Simulation summary

According to r²SCAN, Ta7Co6 (R-3m) (+2% uniaxial strain along [0001]) has a ⟨ε$_⊥$⟩ of -0.542 %.

According to r²SCAN+D3(BJ), Li2CaPbCl6 (R3) (-3% uniaxial strain along [0001]) has a computed band gap E$_g$ of 4.50 eV.

According to r²SCAN, TlPdF3 (Pm-3m) has a K$_0$ of 85 GPa.

According to PET-OMat-S (machine-learned potential), Cd$_2$BO$_3$F (R$\bar{3}$c) has a G$_{VRH}$ of 9.36 GPa, an E$_{VRH}$ of 26.74 GPa, a second-order elastic constant C$_{11}$ of 106.6 GPa, a second-order elastic constant C$_{12}$ of 58.30 GPa, a second-order elastic constant C$_{13}$ of 50.60 GPa and a second-order elastic constant C$_{33}$ of 59.92 GPa.

At the MACE-MPA-0 (machine-learned potential) level, LuAsO3 (R3m) shows a K$_0$ of 79 GPa.

According to r²SCAN, PtZn8 (I4/mmm) (on the lattice of PtPd8) has a computed band gap E$_g$ of 0.00 eV.

According to r²SCAN+D3(BJ), ordered GaSe$_{0.75}$S$_{0.25}$ (P6$_3$mc) (-1.2% axial strain in the [1$\bar{1}$00] direction) has a computed band gap E$_g$ of 1.52 eV.

When unstrained SnO (P4/nmm) is measured, the band gap is 0.7 eV (indirect, approximate). According to HSE06+D3(BJ), tetragonal SnO (uniaxial strain ∥ [110]: +2.4%, transverse dimensions constant) has a computed band gap E$_g$ of 0.29 eV.

At the r²SCAN level, In$_4$Co$_3$FeTi$_8$ (P1) (4 GPa) shows an average volume per atom of 16.1 Å^3/atom.

According to GGA-PBEsol, In$_4$NAs$_2$Sb (R3m) (-3% axial strain in the [0001] direction) has an average DOS within approximately ±0.2 eV of the Fermi level of 0.126 states/eV per atom, a strain-induced change in total energy of 7.391 meV atom⁻¹ and a uniaxial tensile stress (negative in compression) of -2.797 GPa.

Experiment gives unstrained BaNiO3 (P63mc) a volume of 13.20 Å³/atom (diffraction). At the PET-OMat-S (machine-learned potential) level, hexagonal BaNiO₃ (barium nickel trioxide) (P6₃mc) (-1% biaxial strain in the (10-10) plane) shows an average volume per atom of 13.4 Å^3/atom.

In the lab, USbSe (P4/nmm) shows a saturation moment per atom of 0.56 μB (5 K, spontaneous moment from easy-axis magnetisation). At the LDA (VWN) level, USbSe (P4/nmm) shows a net spin moment of 0.84 Bohr magnetons per atom.